rutile-type calcium bromide (P42/mnm, no. 136) by HSE => V/N 34.2 A^3/atom; vs measured: CaBr2 (Pnnm): volume = 32.74 Å³/atom (diffraction)
(100) TiGeO4 surface (Cmmm, no. 65) by r²SCAN => ionization potential (IP) 7.82 eV
Sr3PbO4 (I-43m, no. 217) by r²SCAN => electron effective mass in the lightest direction 0.68 m₀, electron effective mass in the heaviest direction 0.68 m₀, CB to CB+1 separation ΔE at the CBM k-point 0.00 eV, minimum energy separation to the next conduction band for states near the CBM 0.00 eV, energy separation between the CBM and the opposite-spin conduction band edge 0.00 eV, lowest hole effective mass in any crystal direction 0.30 m₀
Ag2ZnPtO4 (P-31m, no. 162) by G0W0 with the Bethe-Salpeter equation (from r2SCAN) (remark: estimated for the indirect exciton, with the direct one at 1.36 eV) => calculated optical bandgap at the G0W0/BSE level 0.85 eV
Ti2GeO6 (Pbcn, no. 60), temperature: 300 by Boltzmann equation in the hybrid HSE06 => κl,avg (HSE06, T = 300 K) 7.08 W/mK, lowest directional lattice thermal conductivity at room temperature from the Boltzmann transport equation with HSE06 6.25 W/mK, max-to-min anisotropy ratio of the phonon thermal conductivity at room temperature from HSE06 BTE calculations 1.32, mean fractional phonon linewidth ⟨Γ/ω⟩ at room temperature from HSE06 2.6 %, proportion of lattice thermal conductivity due to interband phonon tunnelling at room temperature (Boltzmann transport, HSE06) 15.14 %
Li2C2O4 (P21/c) by r²SCAN => net magnetic moment μ 0.00 μ_B/atom
Mn2PdRhTe2 (P-4m2, no. 115) by r²SCAN => V/N 20.1 A^3/atom
Nb8CuCd (P4mm), spin-orbit: if heavy by linear response in r2SCAN => λ 0.89
cadmium germanium arsenide (Pna21, no. 33) by r2SCAN+rVV10 => volumetric mass density 5.57 g cm⁻³, E_compound − E_competing phases 6 meV per atom, atomization energy per atom 3.00 eV per atom; vs measured: CdGeAs2 (I-42d): density = 5.58 g/cm³ (single crystal, 298 K)
CsSi8H (P21/m) by r²SCAN => incompressibility 51 GPa
thoreaulite (SnTa2O6), gap: G0W0 by the Bethe-Salpeter equation (on r2SCAN's bands, from G0W0's gap) => calculated lowest dipole-allowed excitonic transition energy (using the G_0W_0 gap) 3.58 eV
Li2Zr7S9 (P-31m) by r²SCAN => net magnetic moment μ 0.00 μ_B/atom
CaGa2O4 (Pnma), (010) surface by r²SCAN => surface energy γ 1.19 J m-2
ordered Cd0.5Zn0.5O (P3m1, no. 156) by HSE => calculated bandgap energy 1.51 eV
Sn3Ge5Si2O20 (Cmm2) by r²SCAN => shear elastic modulus 137 GPa, elastic modulus 347 GPa
Cu2GeTe2Se (Imm2) by r2SCAN+rVV10, harmonic => RMS displacement of Ge along one axis at 298 K (r2SCAN+rVV10) 0.106 Å
CrZr6I12 (R-3, no. 148) by r²SCAN => formation enthalpy -1.00 eV per atom
pyrochlore Sm2Hf2O7 by r²SCAN => volumetric mass density 8.63 g cm⁻³, E_compound − E_competing phases -37 meV per atom
Tl2Ba2Mg11Sb2F34 (P-1, no. 2) by r2SCAN, from the elastic constants => compressional wave speed in the polycrystal 4.78 km s⁻¹, polycrystalline transverse sound velocity 2.70 km s⁻¹, Debye characteristic temperature from elastic data 380 K
Bi2NiO4 (P4/ncc), temperature: 600, bands: hse06, carriers: holes, doping: 19 by phonons at Γ and the response to a field (r2SCAN+U) => static permittivity entered in the AMSET transport calculation 19.5, effective polar optical phonon energy 42 meV
Tl2Au4S3 (Pmmn, no. 59) by r²SCAN => incompressibility 27 GPa
half-Heusler LuPtSb (F-43m) by r²SCAN => calculated bandgap energy 0.13 eV
Sc3Ti4Ge2N10 (P-3m1, no. 164), spin-orbit: if heavy by r²SCAN => r2SCAN resistivity of a square wire of width 8 nm at room temperature, including any spin-orbit correction 35.0 micro-ohm cm
(110) BaPbSi2O6 surface (Cmcm, no. 63) by r²SCAN => surface energy γ 0.86 J m-2